α-B, -1.6% equibiaxial strain in (101̄0) / PET-OMAD-S (machine-learned potential) / total energy per atom referenced to zero strain 6.521 meV per atom / average of the two in-plane principal stresses (tension taken as positive) -9.380 GPa
rock salt CaS, +0.8% equibiaxial strain in (111) / LDA (VWN) / theoretical electronic band gap 2.05 eV [lab value: unstrained CaS (NaCl type, Fm-3m): band gap = 4.43 eV (single crystal, 2 K, indirect, X conduction band to Γ valence band)]
rhombohedral ScInN₂ (R3̄m, no. 166) / PBEsol / bulk modulus 196 GPa
rhombohedral KLaS₂ (R3̄m, no. 166), +4.5% biaxial (0001) strain at constant perpendicular cell length / LDA / lowest q = 0 optical phonon frequency ν_opt (minus sign if imaginary) 84.36 cm⁻¹
GaB3P4 (P-43m) / PBE / bulk modulus 131 GPa
YTi3N4 (Pm-3m) / PBEsol / longitudinal acoustic velocity (polycrystalline average) 9.164 km/s / vt (polycrystal) 5.482 km/s / θD from the mean sound velocity 823.1 K
cubic Li₂PdSb (F4̄3m, no. 216) / PBEsol / V/N 15.6 Å³/atom
hexagonal BaAu₂ (P6/mmm, no. 191), +0.5% equibiaxial strain in (101̄0) / PBEsol / V/N 27.3 Å³/atom [lab value: unstrained BaAu2 (P6/mmm): volume = 27.44 Å³/atom (diffraction)]
cubic Li₂RhIn (F4̄3m, no. 216) / PBEsol / density of states within about 0.2 eV of the Fermi energy 0.353 states/eV per atom / mean magnitude of the group velocity on the Fermi surface 7.587 10⁵ m/s / Hill shear modulus 27.51 GPa / Young's modulus (Voigt–Reuss–Hill average) 74.07 GPa / elastic stiffness coefficient c11 94.72 GPa / elastic stiffness coefficient c12 72.88 GPa
cubic Rh₃Pt (Pm3̄m, no. 221) / PET-OMAD-S (machine-learned potential) / vt (polycrystal) 3.256 km/s / θD from the mean sound velocity 449.5 K
2H-ZnSe / HSE06@PBE / theoretical direct gap Eg,dir 2.428 eV [lab value: band gap = 2.8 eV (wurtzite)]
zinc blende AlP / GW (G0W0@LDA) / theoretical electronic band gap 2.38 eV [lab value: band gap = 2.45 eV (300 K, indirect absorption edge)]
orthorhombic Sr₃CaZn₂N₄ (Amm2, no. 38) / LDA / V/N 17.3 Å³/atom
rutile OsO₂, at p = 5 GPa / WC / density of states within about 0.2 eV of the Fermi energy 0.449 states/eV per atom
tetragonal TaVN (P4/nmm, no. 129) / PET-OMAD-S (machine-learned potential) / formation energy -1.02 eV atom⁻¹
C (Fd-3m), at 20 GPa / GW (G0W0@PBE) / theoretical direct gap Eg,dir 7.505 eV [lab value: C (diamond, Fd-3m) at ambient pressure: smallest direct gap = 7.12 eV (natural diamond, onset of direct absorption, optical absorption)]